Calculated properties

| formula | symmetry | case | functional | result | experiment |
|---|---|---|---|---|---|
| CsNbB2O6 | Pmn21 | on the r2SCAN structure | LC-ωPBE | calculated min. direct gap 10.64 eV | - |
| cubic Laves phase ZrMo₂ | - | - | optB86b-vdW | volume 18.0 A^3/atom | volume 18.15 Å³/atom (diffraction) |
| zircon-type ErVO₄ | - | - | revPBE+D3 | shear modulus (isotropic average) 52.2 GPa; Young's modulus of a randomly oriented polycrystal 139 GPa; Poisson's ratio (polycrystalline average) 0.332; single-crystal elastic constant C11 256 GPa; single-crystal elastic constant C12 50.6 GPa; single-crystal elastic constant C13 85.3 GPa | C11 256.6 GPa (Brillouin scattering), C12 53 GPa (Brillouin scattering), C13 79 GPa (Brillouin scattering) |
| Be₃Al₂Si₆O₁₈ beryl | - | - | B3LYP | formation energy from the elements -3.12 eV atom⁻¹ | formation enthalpy -9007 kJ/mol (beryl, 298 K) |
| EuO | Fm-3m | - | r2SCAN0 | K0 100 GPa | bulk modulus 110 GPa (298 K) |
| orthorhombic bixbyite Mn₂O₃ | - | - | r2SCAN meta-GGA | lattice parameter along the a axis 9.385 Å; unit-cell edge length b 9.451 Å; length of lattice vector c 9.381 Å | a = 9.405, b = 9.423, c = 9.416 Å (diffraction, on the paper's own axes) |
| PbHfO₃ | #55 | - | vdW-DF-cx | single-crystal elastic constant C33 265 GPa; single-crystal elastic constant C44 72.9 GPa; single-crystal elastic constant C66 85.9 GPa | - |
| α-BiB₃O₆ | - | - | DFT-LDA | volume 10.5 A^3/atom | volume 11.13 Å³/atom (diffraction) |